Computed values

At the derived from HSE06, and from the study of self-trapping (r2SCAN, with the carrier's self-interaction removed), with any spin-orbit correction level, orthorhombic Be<sub>2</sub>PN<sub>3</sub> [Cmc2<sub>1</sub>] shows a calculated band gap (including any spin-orbit correction) minus the self-trapped hole level depth of 4.96 eV.
At the DFT-r2SCAN level, RuSn [P213] shows an average volume per atom of 17.1 Å^3/atom.
At the DFT-HSE06 level, trigonal Ba<sub>3</sub>ZrNb<sub>2</sub>O<sub>9</sub> (barium zirconium niobium oxide) [P-3m1] shows an average volume per atom of 14.0 Å^3/atom.
At the r2SCAN+rVV10 level, the (101) facet of tetragonal LaPt<sub>2</sub>Si<sub>2</sub> (lanthanum platinum silicide) [P4/nmm] shows a work function of 3.04 eV.
According to r2SCAN+rVV10, a cobalt interstitial in cubic ordered InAs<sub>0.75</sub>P<sub>0.25</sub> [P-43m] (remark: may include the filling of a band) has a binding energy for single-Co insertion of -2.53 eV.
According to DFT-r2SCAN, Sc6Rh5 [I4/mmm] has a calculated electronic band gap of 0.00 eV.
Experimentally, Cd0.2Zn0.8S (alloy, F-43m) has a band gap of 3.25 eV (film, 190 nm, optical absorption). At the G0W0@r2SCAN level, trigonal ordered Cd<sub>0.2</sub>Zn<sub>0.8</sub>S [P3m1] shows a calculated G₀W₀ gap of 2.85 eV.
According to G0W0@r2SCAN, trigonal Rb<sub>2</sub>PtC<sub>2</sub> (rubidium platinum carbide) [P-3m1] (start: r²SCAN) has a smallest direct quasiparticle gap from G0W0 on top of r2SCAN of 2.14 eV and an energy difference between the lowest direct and fundamental quasiparticle gaps (G₀W₀, r²SCAN starting point) of 0.00 eV.
According to DFT-HSE06, orthorhombic BaGaAlS<sub>4</sub> (barium gallium aluminum sulfide) [Fddd] has a calculated electronic band gap of 4.17 eV.
At the DFT-r2SCAN level, MgPd14Sn [P4/mmm] shows an average volume per atom of 15.2 Å^3/atom.
At the DFT-r2SCAN level, the (11-20) facet of rhombohedral Mn<sub>5</sub>Al<sub>8</sub> shows a surface energy per unit area of 1.36 J m-2.
According to the study of doping limits (r2SCAN+rVV10, against HSE06's band edges), orthorhombic K<sub>2</sub>Ag<sub>2</sub>GeSe<sub>4</sub> [Fddd] has an n-type dopability limit below the conduction-band minimum (CBM) of 0.57 eV.